{"formula": "CsHgSbSe3", "sg": "Cmc21", "case": "-1% biaxial strain in the (100) plane", "xc": "DFT-LDA", "longest distance from Cs to its first shell of neighbours [Å]": 3.760, "strain normal to the (100) plane [%]": 0.633}
{"formula": "CdO", "sg": "Fm-3m", "xc": "GGA-PBEsol", "energy of formation [eV/atom]": -1.06, "lab value": "formation enthalpy = -61.7 kcal/mol (monteponite, 298 K)"}
{"formula": "NbP (niobium phosphide)", "sg": "P-6m2", "case": "+0.5% (0001) biaxial strain", "xc": "PET-OMAD-S (machine-learned potential)", "volume [Å³/atom]": 15.6}
{"formula": "C4Ta3Zr", "sg": "Pmmm", "xc": "r²SCAN", "remark": "doubtful: the k-mesh, or the interpolation on it, may be too coarse", "density of states at the Fermi level [states/eV per atom]": 0.335}
{"formula": "AlBa2O6Sb", "sg": "P4/mmm", "xc": "GGA-PBEsol", "energy of formation [eV/atom]": -2.50}
{"formula": "monoclinic indium germanate", "case": "external pressure of 6 GPa", "xc": "PET-OMAD-S (machine-learned potential)", "volume [Å³/atom]": 12.5, "lab value": "In2Ge2O7 (C2/m) at ambient pressure: volume = 12.73 Å³/atom (300 K, diffraction)"}
{"formula": "CoGeNi3Si3", "sg": "Pm", "case": "+2.4% biaxial strain parallel to (001), zero out-of-plane strain", "xc": "DFT-LDA", "density of states within about 0.2 eV of the Fermi level [states/eV per atom]": 0.284, "energy relative to the unstrained cell [meV/atom]": 18.14, "mean in-plane stress, positive in tension [GPa]": 9.714}
{"formula": "rock-salt lead selenide", "sg": "Fm-3m", "xc": "optB88-vdW", "shear modulus (Hill average) [GPa]": 28.83, "Young's modulus (Hill average) [GPa]": 73.11, "elastic constant C11 [GPa]": 130.8, "elastic constant C12 [GPa]": 13.36, "elastic constant C44 [GPa]": 17.12, "lab value": "shear modulus = 26.2 GPa (isotropic average of measured elastic constants), Young's modulus = 65.2 GPa (300 K, ultrasonic pulse-echo), C11 = 124 GPa (300 K), C12 = 19.8 GPa (rock salt, 195.8 K), C44 = 15.91 GPa (298 K)"}
{"formula": "PtS4Zr", "case": "atomically thin sheet, uniaxial strain ε_yy = -1%, y in-plane and ⊥ shortest lattice vector", "xc": "HSE06@PBE", "ionization energy [eV]": 6.30}
{"formula": "InO2SbTe2", "sg": "Cmmm", "xc": "MACE-MPA-0 (machine-learned potential)", "lowest optical phonon at the zone centre (negative if imaginary) [cm⁻¹]": -60.34}
{"formula": "GaInO6Sc2", "sg": "R3", "case": "ordering with R3 symmetry, 75% of pairs unlike", "xc": "GGA-PBEsol", "remark": "doubtful: it includes the strain energy of another functional's geometry", "energy relative to the R3 order with 100% unlike pairs [meV/atom]": -6.851}
{"formula": "Bi5SbS9", "case": "sheet, +3% biaxial strain in its plane", "xc": "GGA-PBE", "electron affinity [eV]": 5.59}
{"formula": "CoIrNi2Si8", "sg": "P4mm", "xc": "GGA-PBE", "calculated band gap [eV]": 0.00}
{"formula": "GePd2Pt2Si", "sg": "Cm", "xc": "PET-MAD-S 1.6 (machine-learned potential)", "remark": "doubtful", "volume [Å³/atom]": 15.8}
{"formula": "MgNi3Si", "sg": "Pm-3m", "xc": "revTPSS", "energy of formation [eV/atom]": 0.14}
{"formula": "LaMoN3", "sg": "P4mm", "xc": "GGA-PBE", "volume [Å³/atom]": 14.0}